Ti3Mo3AgCu (R3) by DFT-r2SCAN -> volume 15.5 Å³ per atom
Cd2SiTe4 (I-42m) by DFT (LDA) -> volume 32.5 Å³ per atom
orthorhombic Fe5Ga (Cmmm, orthorhombic), (001) plane strained biaxially by -0.8% by DFT-HSE06 -> volume 12.7 Å³ per atom
Pd5InGe (P4/mmm) by MACE-MPA-0 (machine-learned potential) -> volume 16.6 Å³ per atom
stannite-type Cu2HgGeTe4 by DFT (LDA) -> volume 27.7 Å³ per atom
SrPbS2 (R-3m) by DFT-r2SCAN -> volume 27.3 Å³ per atom
In4As2NP (Cm), at 1 GPa by PET-MAD-S 1.6 (machine-learned potential) -> volume 23.7 Å³ per atom
Nb (niobium), uniaxial strain ε = -1.5% along [001] by DFT-PBEsol -> volume 17.4 Å³ per atom; vs observed: unstrained Nb (Im-3m): volume 18.56 Å³/atom (diffraction)